Calculated properties

Crystal & Space group & System & measured & Method & Result \\
\hline
RbClO4 & Pnma & - & volume 16.82 Å³/atom (diffraction) & hybrid DFT (HSE06) & V/N 17.6 A^3/atom \\
PdK₂BrF₃ & Amm2 & - & - & derived from G₀W₀@HSE06 & G₀W₀ quasiparticle gap opening relative to HSE06 2.26 eV \\
LuCsO₂ & P6₃/mmc & - & - & DFT (r2SCAN) & V/N 17.6 A^3/atom \\
MnGe₄Te₅ & Pmn2₁ & - & - & DFT (r2SCAN) & enthalpy of formation -0.13 eV per atom \\
Zn3WN4 & P-43m & - & - & DFT (r2SCAN) & net spin moment 0.00 μ_B/atom \\
TaZrN₃ & Pnma & - & - & r2SCAN, on the structure from r2SCAN & high-frequency dielectric constant calculated with r2SCAN 11.55 \\
MgP₂O₆ (magnesium metaphosphate) & I-42m & - & - & DFT-PBE & V/N 20.2 A^3/atom \\
LuPbO₂F & Pnma & - & - & r2SCAN+rVV10 & V/N 15.6 A^3/atom \\
alpha-WNbLiO₆ & - & - & - & DFT (r2SCAN) & mass density 6.20 g/cm³; formation energy with respect to competing phases 4 meV/atom; E_coh per atom 6.25 eV per atom \\
Cs₃(OH)₃·2H₂O & Pm & - & - & hybrid DFT (HSE06) & theoretical Eg 5.69 eV \\
3R-niobium diselenide & R3m & - & - & r2SCAN+D4 & enthalpy of formation -1.01 eV per atom \\
TiCs₄Te₄ & P-42₁c & - & - & DFT-PBE & enthalpy of formation -1.00 eV per atom \\
AlNaSi₂N₄ & P2₁ & - & - & DFT (r2SCAN) & net spin moment 0.00 μ_B/atom \\
trigonal manganese bismuth selenide & - & - & - & r2SCAN+rVV10 & V/N 26.4 A^3/atom \\
FeTlS₂ & I-4m2 & - & FeTlS2 (C2/m): volume 23.69 Å³/atom (diffraction) & DFT (r2SCAN) & V/N 22.7 A^3/atom \\
KNaSiF₆ (potassium sodium hexafluorosilicate) & P4₂/mmc & - & - & DFT-PBE & theoretical Eg 7.03 eV \\
PdCuSe₂ & Pmna & - & - & DFT (r2SCAN) & mass density 6.36 g/cm³; formation energy with respect to competing phases 30 meV/atom; E_coh per atom 3.52 eV per atom; density of states at the Fermi energy 0.29 per eV per atom \\
AlCoLi₂O₄ & P4₁22 & - & - & r2SCAN+U & net spin moment 0.00 μ_B/atom \\
MnW₃B₄ & Pmm2 & non-spin-polarized & - & DFT (r2SCAN) & V/N 9.8 A^3/atom \\
SrLiSb & P6₃/mmc & - & - & DFT (r2SCAN) & net spin moment 0.00 μ_B/atom \\
Na(HF)₂F·H₂O & Cc & start: r²SCAN & - & G₀W₀@r2SCAN & smallest direct energy gap from single-shot GW with r²SCAN orbitals and eigenvalues 11.21 eV; minimum direct gap minus fundamental gap from G0W0 on top of r2SCAN 0.00 eV \\
Hf₉S & P-6m2 & compare: mixture & - & PBE against the same mixture & PBE energy relative to the mixture of competing phases 24 meV/atom \\
BaICl & P4/nmm & - & - & r2SCAN+rVV10 & V/N 35.1 A^3/atom \\
CaCu5-type Co₅Th & - & j: 1.15, double counting: fixed, kelvin: 600 & - & PBEsol+DMFT at 600 K with J = 1.15 eV and a fixed double counting & magnetic-ion share of the DMFT DOS at the gap edge where that share is smaller (0 if gapless or if a wide band sets the gap) 0.0 % \\